cubic CuIrScMg [#216] | MACE-MPA-0 (machine-learned potential) | frequency of the lowest Γ-point optical mode (negative values denote imaginary frequencies) 96.13 cm^-1
tetragonal Pt3ScMg2 [#123] | r2SCAN meta-GGA | DOS within ~0.2 eV of EF 0.284 states/eV per atom
2H-niobium disulphide, (0001) plane strained biaxially by -2.4% | r2SCAN+D3(BJ) | cell length a 3.253 Å | unit-cell edge length c 12.04 Å | D_calc 4.726 g cm⁻³ | mean NN distance 2.453 Å | minimum first-shell distance around Nb 2.453 Å | longest center-to-vertex distance in the Nb coordination polyhedron 2.453 Å [lab value: unstrained NbS2 (2H, P63/mmc): a = 3.31, c = 11.89 Å; unstrained NbS2 (hexagonal, P63/mmc): density = 4.41 g/cm³]
trigonal Ga5InP5Sb [#156] | GGA-PBEsol | frequency of the lowest Γ-point optical mode (negative values denote imaginary frequencies) 34.90 cm^-1
orthorhombic SnHf2GeO8 [#21] | r2SCAN meta-GGA | cell length a 5.495 Å | b-axis lattice constant 10.33 Å | unit-cell edge length c 5.507 Å | D_calc 7.184 g cm⁻³ | mean NN distance 1.970 Å
monoclinic SrLi2I4 [#12], constrained to the Li2CaI4 lattice | MS2 | calculated energy band gap 4.44 eV
monoclinic Zn3MgO2S2 [#5] | rMS-RPBEl (remark: doubtful: it includes the strain energy of another functional's geometry) | excess enthalpy over a mechanical mixture of I-42d Zn2OS and I-42d Mg2OS -4.852 meV/atom
tetragonal Zn2HgCdSe4 [#111] | GGA-PBEsol | G_VRH 20.46 GPa | E_Hill 54.92 GPa | second-order elastic constant C11 73.27 GPa | second-order elastic constant C12 48.93 GPa | second-order elastic constant C13 50.13 GPa
orthorhombic AlGaB2P4 [#38] | DFT-LDA | ΔEf -0.23 eV atom⁻¹
BaCa2S3 [P-3m1], on the lattice of BaSr2S3 | PBE0 | calculated lowest direct band-gap energy E_dir 4.529 eV
tetragonal Cr2La2O3S2 [#139] | r2SCAN meta-GGA (remark: not the ground state) | mean atomic volume 16.5 Å³/atom
triclinic WScY5O12 [#1] | r2SCAN+rVV10 (remark: doubtful) | CBM effective mass 4.09 m₀
trigonal ordered ZnSe0.75Te0.25 [#156] | Stillinger-Weber (force field) | K0 76 GPa
rhombohedral Zn4AgAu3 [#166], +2.25% shear, axes [0001] and [11-20] | GGA-PBEsol | DOS within ~0.2 eV of EF 0.237 states/eV per atom | strain energy 0.435 meV/atom | shear stress component 0.455 GPa
TlSe-type In0.5Ga0.5Se | r2SCAN meta-GGA | D_calc 5.449 g cm⁻³ | mean NN distance 2.616 Å | cell length a 8.121 Å | unit-cell edge length c 6.331 Å | average nearest-neighbor distance at the 2-coordinate Se site 2.433 Å [lab value: a = 8.051, c = 6.317 Å (X-ray diffraction)]
rhombohedral ordered AlAs0.2Sb0.8 [#160], P = 1.5 GPa | HSE06 hybrid DFT | calculated energy band gap 1.17 eV
cubic AlCo2Si [#225], (110) plane strained biaxially by +1.6% | HISS | total magnetic moment per atom 0.37 Bohr magnetons per atom
orthorhombic ordered Sc0.5Al0.5N [#59], +3% [100] uniaxial strain | r2SCAN meta-GGA | mean atomic volume 10.1 Å³/atom
orthorhombic AlGa3As2Sb2 [#25], (100) plane strained biaxially by +1.6%, remaining dimensions unchanged | HSE06 hybrid DFT | frequency of the lowest Γ-point optical mode (negative values denote imaginary frequencies) 55.98 cm^-1
monoclinic divanadium pentasulfide [#11] | HSE06+D3(BJ) | calculated lowest direct band-gap energy E_dir 0.384 eV | hole effective mass mh* harmonically averaged over directions 0.277 m₀
trigonal Co2BaF6 [#162], +2.4% [11-20] uniaxial strain | HSE06 hybrid DFT | frequency of the lowest Γ-point optical mode (negative values denote imaginary frequencies) 81.88 cm^-1
cubic PbPd2Mn [#225], (001) plane strained biaxially by +2.4%, remaining dimensions unchanged | HSE06 hybrid DFT | total magnetic moment per atom 1.20 Bohr magnetons per atom
ZnCd3SeTe3 [Pmm2] | HSE06 hybrid DFT | calculated lowest direct band-gap energy E_dir 1.488 eV
tetragonal AlGaBaS4 [#125] | r2SCAN meta-GGA | cell length a 7.815 Å | unit-cell edge length c 5.951 Å | D_calc 3.310 g cm⁻³ | mean NN distance 2.413 Å